Crystal  Symmetry  Case  Functional  Remark  Result  observed
Cr<sub>2</sub>Mo<sub>4</sub>Nb<sub>3</sub>  No. 164  -  r2SCAN-L  -  heat of formation 0.05 eV atom⁻¹  -
carbon tetrachloride (CCl<sub>4</sub>)  No. 15  at 8 GPa  RS-DDH  -  calculated minimum direct band gap 6.893 eV  -
MgZn5Se4Te2  P31m  -  SevenNet-l3i5 (machine-learned potential)  -  heat of formation -0.70 eV atom⁻¹  -
AsB<sub>2</sub>Bi  No. 160  -  RPA@r2SCAN  -  heat of formation 0.39 eV atom⁻¹  -
N<sub>3</sub>W<sub>2</sub>Zr<sub>2</sub>  No. 12  +1.6% uniaxial strain along [100], other dimensions held  MVS  -  calculated energy gap 0.00 eV  -
Al5As4Sb  R-3m  -  PBEsol  -  heat of formation -0.19 eV atom⁻¹  -
CsKI2O6  Pm  +1.5% biaxial strain in the (001) plane  HSE06  -  maximum distance from K to its first-shell neighbors 3.708 angstrom; lattice strain perpendicular to the (001) planes -0.867 %  -
NaLiZnTe2  P3m1  -  SevenNet-0+D3(BJ) (machine-learned potential)  -  bulk modulus 29 GPa  -
CdV2Se4  C2/m  -  PBEsol  -  electronic DOS in a window of about ±0.2 eV centered on the Fermi energy 0.462 states/eV per atom  -
1:2 ordered perovskite barium cobalt niobate  -  +2.25% shear strain between [0001] and [11-20]  r2SCAN  doubtful: the run may have ended in a false, metastable or unconverged electronic or spin state  electronic DOS in a window of about ±0.4 eV centered on the Fermi energy 0.172 states/eV per atom; spin polarisation of the electronic states near the Fermi level -100 %  -
Mn2Au3  I4/mmm  +1% biaxial strain in the (001) plane  PBEsol  -  magnetic moment 1.60 μB per atom  -
ScInN2  P3m1  -3.6% uniaxial strain along [0001]  HSE06  -  calculated energy gap 1.75 eV  -
Ir6Cu3AlIn2  C2/m  -  r2SCAN  -  bulk modulus 218 GPa  -
C18H10Cl2O2S2  P-1  at 1 GPa  GW (G₀W₀@HSE06)  -  calculated minimum direct band gap 3.170 eV  C18H10Cl2O2S2 (P-1) at ambient pressure: optical gap 2.08 eV (295 K, optical spectroscopy)
AuCo<sub>4</sub>Tb  No. 216  -  PET-OMat-S (machine-learned potential)  -  longitudinal wave speed c<sub>L</sub> in a polycrystal 4.208 km/s; speed of sound (shear waves, polycrystal) 2.070 km/s; θ<sub>D</sub> from the mean sound velocity 284.3 K  -
NaCrS2  P-3m1  -  HSE06  -  bulk modulus 65 GPa  -